crystal & space group & system & method & remark & result & experiment \\
\hline
YHf3N4 & P63/mmc & - & r²SCAN & - & spin polarisation of the current, negative for the minority spin 0.00 %; lowest plasma frequency of any direction 4.63 eV; highest plasma frequency of any direction 6.39 eV; resistivity times mean free path 12.8 10⁻¹⁶ Ω m²; resistivity times mean free path, along the best axis 9.4 10⁻¹⁶ Ω m²; resistivity times mean free path, along the worst axis 15.6 10⁻¹⁶ Ω m² & - \\
Ag3Al4 & R-3m & wavelength: 1064, thickness: 10 & r²SCAN, from the optical spectrum & - & plasma energy of the free electrons 7.31 eV & - \\
NbMn2 & P63/mmc & - & r²SCAN & - & density 7.65 g/cm³; energy above competing phases -38 meV/atom; cohesive energy 4.35 eV/atom; states at Fermi level 0.78 per eV per atom & - \\
Na2MnSnS4 & P2/m & - & r²SCAN+rVV10 & - & density 3.63 g/cm³; energy above competing phases 13 meV/atom; cohesive energy 3.74 eV/atom & - \\
Mg7In5 & C2/m & (001) slab & r²SCAN & - & surface energy 0.5 J/m² & - \\
potassium tetraoxorhenate(VII) & I41/a & - & an optimally tuned hybrid (PBE-based, with a spin-orbit correction) & - & computed excess of the least direct gap over the band gap, by the optimally tuned hybrid 0.00 eV & - \\
Ag3Au2Sn & Fddd & (012) slab & r²SCAN & - & work function 4.6 eV & - \\
ZrMoN2 & P63/mmc & - & r²SCAN & - & volume 11 Å³ per atom & - \\
In2Ga3As3S3 & Pmm2 & - & r²SCAN+rVV10 & - & volume 24 Å³ per atom & - \\
Fe4Al & I4/m & - & r²SCAN & - & density 6.83 g/cm³; energy above competing phases 68 meV/atom; cohesive energy 4.54 eV/atom; states at Fermi level 0.64 per eV per atom & - \\
Ag2GaBS4 & I-4 & - & r²SCAN+rVV10 & - & lattice thermal conductivity along a at 300 K by the Boltzmann equation in r2SCAN 1.01 W/(m K); lattice thermal conductivity along b at 300 K by the Boltzmann equation in r2SCAN 1.01 W/(m K); lattice thermal conductivity along c at 300 K by the Boltzmann equation in r2SCAN 0.72 W/(m K); free path beyond which half of the heat is carried at 300 K by the Boltzmann equation in r2SCAN 5.2 nm; mean lattice thermal conductivity with one isotope of each element at 300 K by the Boltzmann equation in r2SCAN 0.92 W/(m K); share of the heat-carrying phonons' scattering that is by four-phonon collisions at 300 K by the Boltzmann equation in r2SCAN 26.6 % & - \\
Li2Ba6Ti16O39 & C2/m & - & r²SCANh & - & magnetic moment 0.0 μB per atom & - \\
BaMgCl4 & I41/a & - & r²SCAN+rVV10 & - & volume 28 Å³ per atom & - \\
aluminium diboride & P6/mmm & - & r²SCAN+rVV10 & - & magnetic moment 0.0 μB per atom & - \\
Li4Fe(P3O9)2·4H2O & P-1 & - & r²SCAN+U & the magnetic order is undecided & magnetic moment 0.1 μB per atom & - \\
CdGaAsS & Pmm2 & - & r²SCAN & - & computed band gap 0.1 eV & - \\
Li2AuGa & F-43m & - & r²SCAN & - & volume 15 Å³ per atom & volume = 14.81 Å³/atom (diffraction) \\
MnAl3 & I4/mmm & (213) slab & r²SCAN & - & surface energy 1.2 J/m² & - \\
NaCd2BO4 & I-42m & - & HSE06 & - & volume 12 Å³ per atom & - \\
Zr6ON2 & Pnnm & (011) surface & r²SCAN & - & surface energy 1.9 J/m² & - \\
grattarolaite (Fe3O3(PO4)) & - & temperature: 300 & Boltzmann equation in PBEsol & without scattering by spins & mean lattice thermal conductivity at 300 K by the Boltzmann equation in PBEsol 3.26 W/(m K); lattice thermal conductivity in its worst direction at 300 K by the Boltzmann equation in PBEsol 3.26 W/(m K); ratio of the best direction's lattice thermal conductivity to the worst's at 300 K by the Boltzmann equation in PBEsol 1.00 & - \\
Lu2ZrO5 & Cmcm & - & r²SCAN & - & lattice thermal conductivity in r2SCAN at 300 K in the best direction 13.90 W/(m K) & - \\
SrPb2O3 & Pnma & - & HSE06+D3 & - & formation energy -1.7 eV per atom & - \\
MgMn4O8 & P-1 & - & r²SCAN+U & - & magnetic moment 0.0 μB per atom & - \\